Task: estimate the DFT (r2SCAN) result for Al3BP4 (R3m) (remark: without LO-TO splitting).
Answer: maximum zone-center phonon frequency (no LO-TO splitting) 710 1/cm

Q: What does DFT (r2SCAN) give for NbNi3 (Pmmn) (-1% uniaxial strain along [010]) (remark: without LO-TO splitting)?
A: The maximum zone-center phonon frequency (no LO-TO splitting) is 272 1/cm.

Task: estimate the r2SCAN+rVV10 result for ZrSn2SSe5 (P3m1) (remark: without LO-TO splitting).
Answer: maximum zone-center phonon frequency (no LO-TO splitting) 319 1/cm

Q: What does vdW-DF-C09 give for HgGaSe2 (R-3m) (remark: without LO-TO splitting)?
A: The maximum zone-center phonon frequency (no LO-TO splitting) is 173 1/cm.

Q: What does DFT-PBEsol give for KHSe (Ama2) (remark: without LO-TO splitting)?
A: The maximum zone-center phonon frequency (no LO-TO splitting) is 2301 1/cm.

Q: What does DFT (r2SCAN) give for BiNbO4 (C2/c) (-2% biaxial strain in the (001) plane) (remark: without LO-TO splitting)?
A: The maximum zone-center phonon frequency (no LO-TO splitting) is 753 1/cm.
When unstrained BiNbO4 (Pnna) is measured, the highest zone-centre phonon is 894 cm⁻¹ (powder, Raman scattering at room temperature).

Q: What does MACE-MPA-0 (machine-learned potential) give for CoPd7 (I4/mmm) (remark: without LO-TO splitting)?
A: The maximum zone-center phonon frequency (no LO-TO splitting) is 203 1/cm.

Q: What does DFT (r2SCAN) give for BaPt4In (F-43m) (remark: without LO-TO splitting)?
A: The maximum zone-center phonon frequency (no LO-TO splitting) is 193 1/cm.